Simulation summary

formula	space group	case	lab value	method	result
SnPbSTe	Pmm2	biaxially strained by +3% in the (001) plane	-	r2SCAN meta-GGA	cell length a 4.441 angstrom; unit-cell parameter b 6.394 angstrom; c 4.576 angstrom; D<sub>calc</sub> 6.205 g cm⁻³; average nearest-neighbour interatomic distance 2.960 angstrom; minimum distance from Pb to its nearest neighbors 3.178 angstrom
Ga<sub>2</sub>SeS	P6<sub>3</sub>mc	-	-	r2SCAN+D3(BJ)	cell length a 3.666 angstrom; c 15.79 angstrom; D<sub>calc</sub> 4.527 g cm⁻³; average nearest-neighbour interatomic distance 2.392 angstrom; minimum distance from Ga to its nearest neighbors 2.355 angstrom; longest center-to-vertex distance in the Ga coordination polyhedron 2.431 angstrom
MoWS<sub>2</sub>Se<sub>2</sub>	P3m1	biaxially strained by +2% in the (0001) plane	-	PBE+D3(BJ)	cell length a 3.279 angstrom; c 12.35 angstrom; D<sub>calc</sub> 7.248 g cm⁻³; average nearest-neighbour interatomic distance 2.462 angstrom; minimum distance from W to its nearest neighbors 2.427 angstrom; longest center-to-vertex distance in the W coordination polyhedron 2.543 angstrom
BiSe<sub>2</sub>	C2/m	-	-	PBE+D3(BJ)	cell length a 16.71 angstrom; unit-cell parameter b 4.129 angstrom; c 11.80 angstrom; D<sub>calc</sub> 7.607 g cm⁻³; average nearest-neighbour interatomic distance 2.646 angstrom; lattice parameter β (conventional cell) 128.1 deg
VCr3B3C	Amm2	-	-	DFT (PBEsol)	cell length a 5.765 angstrom; unit-cell parameter b 2.934 angstrom; c 7.732 angstrom; D<sub>calc</sub> 6.383 g cm⁻³; average nearest-neighbour interatomic distance 1.935 angstrom; minimum distance from V to its nearest neighbors 2.163 angstrom
La6CdInC2	P4/mmm	-	-	DFT (PBEsol)	cell length a 5.165 angstrom; c 10.31 angstrom; D<sub>calc</sub> 6.549 g cm⁻³; average nearest-neighbour interatomic distance 2.793 angstrom; minimum distance from Cd to its nearest neighbors 3.651 angstrom; longest center-to-vertex distance in the Cd coordination polyhedron 3.652 angstrom
FeBi<sub>2</sub>TiO<sub>6</sub>	C2/m	-	-	DFT (PBEsol)	cell length a 5.642 angstrom; unit-cell parameter b 5.414 angstrom; c 7.671 angstrom; D<sub>calc</sub> 8.755 g cm⁻³; average nearest-neighbour interatomic distance 2.005 angstrom; lattice parameter β (conventional cell) 90.42 deg
Ge2Sb4Se3Te5	R3m	+0.75% biaxial strain in the (0001) plane	-	rev-vdW-DF2	cell length a 4.219 angstrom; c 79.82 angstrom; D<sub>calc</sub> 6.102 g cm⁻³; average nearest-neighbour interatomic distance 2.926 angstrom; minimum distance from Ge to its nearest neighbors 2.721 angstrom; longest center-to-vertex distance in the Ge coordination polyhedron 2.839 angstrom
rhombohedral Sb	R-3m	+1% biaxial strain in the (0001) plane	unstrained Sb (trigonal, R-3m): a = 4.307, c = 11.273 Å, density = 6.691 g/cm³ (single crystal, 298 K)	DFT (PBE)	cell length a 4.420 angstrom; c 11.40 angstrom; D<sub>calc</sub> 6.290 g cm⁻³; average nearest-neighbour interatomic distance 2.962 angstrom; minimum distance from Sb to its nearest neighbors 2.962 angstrom; longest center-to-vertex distance in the Sb coordination polyhedron 2.962 angstrom
ZrHf3O8	C222	-1% biaxial strain in the (010) plane	-	DFT (PBEsol)	cell length a 5.572 angstrom; unit-cell parameter b 10.65 angstrom; c 5.572 angstrom; D<sub>calc</sub> 7.579 g cm⁻³; average nearest-neighbour interatomic distance 2.037 angstrom; minimum distance from O to its nearest neighbors 2.034 angstrom
PdNi3Si4	Pm	-	-	DFT (PBEsol)	cell length a 5.248 angstrom; unit-cell parameter b 3.352 angstrom; c 5.698 angstrom; D<sub>calc</sub> 6.542 g cm⁻³; average nearest-neighbour interatomic distance 2.298 angstrom; lattice parameter β (conventional cell) 90.27 deg
RuCo2Si6	P-3m1	at 5 GPa	-	DFT (PBE)	cell length a 3.776 angstrom; c 9.689 angstrom; D<sub>calc</sub> 5.378 g cm⁻³; average nearest-neighbour interatomic distance 2.293 angstrom
In4Te2SeS	P3m1	P3m1 order with 25% unlike pairs	-	PBE+D3(BJ)	cell length a 4.149 angstrom; c 16.95 angstrom; D<sub>calc</sub> 5.426 g cm⁻³; average nearest-neighbour interatomic distance 2.723 angstrom
ZnHgCd<sub>2</sub>Se<sub>4</sub>	Cm	-	-	DFT (PBE)	cell length a 14.29 angstrom; unit-cell parameter b 4.300 angstrom; c 7.474 angstrom; D<sub>calc</sub> 5.920 g cm⁻³; average nearest-neighbour interatomic distance 2.585 angstrom; lattice parameter β (conventional cell) 99.80 deg
In<sub>2</sub>Fe<sub>4</sub>NbTa	R-3m	biaxially strained by +2.4% in the (0001) plane	-	DFT (PBE)	cell length a 4.433 angstrom; c 20.88 angstrom; D<sub>calc</sub> 10.19 g cm⁻³; average nearest-neighbour interatomic distance 2.602 angstrom; minimum distance from Ta to its nearest neighbors 2.589 angstrom; longest center-to-vertex distance in the Ta coordination polyhedron 2.707 angstrom
BaCaTi2O6	No. 123	-	-	DFT (PBEsol)	cell length a 5.540 angstrom; c 3.902 angstrom; D<sub>calc</sub> 5.118 g cm⁻³; average nearest-neighbour interatomic distance 2.114 angstrom; minimum distance from Ti to its nearest neighbors 1.951 angstrom; longest center-to-vertex distance in the Ti coordination polyhedron 1.959 angstrom
Co2NF	R3m	-	-	DFT (PBEsol)	cell length a 2.967 angstrom; c 16.95 angstrom; D<sub>calc</sub> 5.817 g cm⁻³; average nearest-neighbour interatomic distance 1.847 angstrom
InNiLi<sub>2</sub>	F-43m	biaxially strained by -1.2% in the (111) plane	-	DFT (PBEsol)	cell length a 6.084 angstrom; D<sub>calc</sub> 5.528 g cm⁻³; average nearest-neighbour interatomic distance 2.621 angstrom; minimum distance from Ni to its nearest neighbors 2.619 angstrom; longest center-to-vertex distance in the Ni coordination polyhedron 2.682 angstrom; lattice strain perpendicular to the (111) planes 0.637 %
14H-SiC	-	biaxially strained by +0.8% in the (0001) plane	unstrained SiC (2H, P63mc): density = 3.214 g/cm³; unstrained SiC (P3m1): a = 3.08, c = 35.277 Å (diffraction)	DFT (PBEsol)	cell length a 3.109 angstrom; c 35.24 angstrom; D<sub>calc</sub> 3.159 g cm⁻³; average nearest-neighbour interatomic distance 1.895 angstrom; minimum distance from Si to its nearest neighbors 1.893 angstrom; longest center-to-vertex distance in the Si coordination polyhedron 1.901 angstrom
Sb<sub>2</sub>RuCoO<sub>6</sub>	P4mm	under 4 GPa	-	rev-vdW-DF2	cell length a 3.726 angstrom; c 8.331 angstrom; D<sub>calc</sub> 7.170 g cm⁻³; average nearest-neighbour interatomic distance 1.983 angstrom; minimum distance from Co to its nearest neighbors 1.870 angstrom; longest center-to-vertex distance in the Co coordination polyhedron 1.896 angstrom
AlZnMn<sub>4</sub>O<sub>8</sub>	F-43m	-	-	PBE+U	cell length a 8.546 angstrom
Bi<sub>2</sub>SnS<sub>6</sub>	R3	biaxially strained by +2% in the (0001) plane	-	PBE+D3(BJ)	cell length a 6.562 angstrom; c 18.79 angstrom; D<sub>calc</sub> 5.183 g cm⁻³; average nearest-neighbour interatomic distance 2.625 angstrom; minimum distance from S to its nearest neighbors 2.548 angstrom; longest center-to-vertex distance in the S coordination polyhedron 2.825 angstrom
MoGeSi	I4mm	-	-	DFT (PBEsol)	cell length a 3.246 angstrom; c 8.008 angstrom; D<sub>calc</sub> 7.742 g cm⁻³; average nearest-neighbour interatomic distance 2.617 angstrom; minimum distance from Si to its nearest neighbors 2.614 angstrom; longest center-to-vertex distance in the Si coordination polyhedron 2.736 angstrom
ZnGeN2	P21/c	-	-	DFT (PBE)	cell length a 5.555 angstrom; unit-cell parameter b 6.453 angstrom; c 5.529 angstrom; D<sub>calc</sub> 5.566 g cm⁻³; average nearest-neighbour interatomic distance 1.910 angstrom; lattice parameter β (conventional cell) 91.29 deg
Sr<sub>3</sub>AsSb	Pm-3m	under 0.5 GPa	-	DFT (PBEsol)	cell length a 5.727 angstrom; D<sub>calc</sub> 4.062 g cm⁻³; average nearest-neighbour interatomic distance 3.101 angstrom; minimum distance from Sb to its nearest neighbors 4.050 angstrom; longest center-to-vertex distance in the Sb coordination polyhedron 4.050 angstrom; dilatation ΔV/V -1.508 %
ZrHfCo<sub>4</sub>Si<sub>4</sub>	C2/m	-	-	DFT (PBE)	cell length a 10.34 angstrom; unit-cell parameter b 3.735 angstrom; c 7.469 angstrom; D<sub>calc</sub> 7.632 g cm⁻³; average nearest-neighbour interatomic distance 2.367 angstrom; lattice parameter β (conventional cell) 111.2 deg
V<sub>2</sub>O<sub>3</sub>	R-3m	biaxially strained by -1.6% in the (0001) plane	unstrained V2O3 (corundum, R-3c): density = 4.87 g/cm³ (given as specific gravity)	DFT (PBEsol)	cell length a 5.928 angstrom; c 9.080 angstrom; D<sub>calc</sub> 2.702 g cm⁻³; average nearest-neighbour interatomic distance 1.746 angstrom; minimum distance from V to its nearest neighbors 1.746 angstrom; longest center-to-vertex distance in the V coordination polyhedron 1.746 angstrom
V<sub>2</sub>MnAs<sub>2</sub>O<sub>10</sub>	Fdd2	-	-	PBE+U	cell length a 11.61 angstrom; unit-cell parameter b 16.99 angstrom; c 7.417 angstrom
Zn2MnFe3O8	C2/m	-	-	PBE+U	cell length a 10.38 angstrom; unit-cell parameter b 6.071 angstrom; c 6.104 angstrom; lattice parameter β (conventional cell) 125.9 deg
DyPr2Ni3Ge6	R-3m, #166	-	-	DFT (PBE)	cell length a 5.567 angstrom; c 24.19 angstrom
ZnMg<sub>2</sub>O<sub>3</sub>	Pmmm	under 3 GPa	-	DFT (PBEsol)	cell length a 2.979 angstrom; unit-cell parameter b 4.205 angstrom; c 8.927 angstrom; D<sub>calc</sub> 4.811 g cm⁻³; average nearest-neighbour interatomic distance 2.096 angstrom; minimum distance from O to its nearest neighbors 2.077 angstrom
InB<sub>3</sub>N<sub>3</sub>As	Pmm2	-	-	PBE+D3(BJ)	cell length a 2.611 angstrom; c 8.315 angstrom; D<sub>calc</sub> 2.959 g cm⁻³; average nearest-neighbour interatomic distance 1.555 angstrom; minimum distance from In to its nearest neighbors 2.216 angstrom; longest center-to-vertex distance in the In coordination polyhedron 2.216 angstrom